Task: estimate the DFT-PBEsol result for Ga$_{2}$PSb in C2/m, no. 12 (remark: without LO-TO splitting).
Answer: highest optical phonon frequency at Γ 194 1/cm

Task: estimate the HSEsol result for Zr$_{2}$Hf$_{2}$O in P$\bar{3}$m1, no. 164 (remark: without LO-TO splitting).
Answer: highest optical phonon frequency at Γ 448 1/cm

Task: estimate the PET-OMat-S (machine-learned potential) result for CoYLa in Immm, no. 71 (at 8 gigapascals) (remark: without LO-TO splitting).
Answer: highest optical phonon frequency at Γ 204 1/cm

Q: What does DFT (LDA) give for K2SiH6 in Fm-3m (remark: without LO-TO splitting)?
A: The highest optical phonon frequency at Γ is 1744 1/cm.
When K2SiH6 (Fm-3m) is measured, the highest zone-centre phonon is 1739 cm⁻¹ (powder, Raman).

Q: What does vdW-DF2 give for AlIn$_{3}$P$_{3}$Sb in Pmm2, no. 25 (+3% biaxial strain parallel to (100)) (remark: without LO-TO splitting)?
A: The highest optical phonon frequency at Γ is 314 1/cm.

Q: What does MACE-MPA-0+D3(BJ) (machine-learned potential) give for GaInSeTe in P3m1, no. 156 (-1.5% biaxial strain parallel to (0001)) (remark: without LO-TO splitting)?
A: The highest optical phonon frequency at Γ is 249 1/cm.

Task: estimate the DFT-r2SCAN result for GaCsAsH in P3m1, no. 156 (cell parameters taken from CsGaPH) (remark: without LO-TO splitting).
Answer: highest optical phonon frequency at Γ 1711 1/cm

Task: estimate the PET-OMat-S (machine-learned potential) result for RhMo$_{3}$ in P6$_{3}$/mmc, no. 194 (remark: without LO-TO splitting).
Answer: highest optical phonon frequency at Γ 216 1/cm

Q: What does HISS give for Mg2GeO4 in Fd-3m (+1.5% uniaxial strain along [001]) (remark: without LO-TO splitting)?
A: The highest optical phonon frequency at Γ is 812 1/cm.
As measured, unstrained Mg2GeO4 (Fd-3m) has a highest zone-centre phonon of 777 cm⁻¹ (powder, Raman).

Task: estimate the DFT-HSE06 result for V$_{4}$NbTa in F$\bar{4}$3m, no. 216 (remark: without LO-TO splitting).
Answer: highest optical phonon frequency at Γ 312 1/cm

Q: What does DFT-PBEsol give for RbSbTe$_{2}$ in R3m, no. 160 (remark: without LO-TO splitting)?
A: The highest optical phonon frequency at Γ is 154 1/cm.

Q: What does MACE-MPA-0+D3(BJ) (machine-learned potential) give for Ta3NbCo4Ge4 in P-43m (+1% uniaxial strain along [110], other dimensions held) (remark: without LO-TO splitting)?
A: The highest optical phonon frequency at Γ is 254 1/cm.

Task: estimate the PET-OMat-S+D3(BJ) (machine-learned potential) result for Ga$_{4}$BSb$_{5}$ in I$\bar{4}$m2, no. 119 (remark: without LO-TO splitting).
Answer: highest optical phonon frequency at Γ 479 1/cm

Q: What does rVV10 give for HRhS$_{2}$ in Pmn2$_{1}$, no. 31 (+2% (010) biaxial strain, out-of-plane dimension fixed) (remark: without LO-TO splitting)?
A: The highest optical phonon frequency at Γ is 2495 1/cm.

Q: What does DFT-HSE06 give for Sc2GeSb in R-3m (remark: without LO-TO splitting)?
A: The highest optical phonon frequency at Γ is 252 1/cm.

Q: What does PET-OMat-S (machine-learned potential) give for SbAlF$_{6}$ in R$\bar{3}$, no. 148 (remark: without LO-TO splitting)?
A: The highest optical phonon frequency at Γ is 584 1/cm.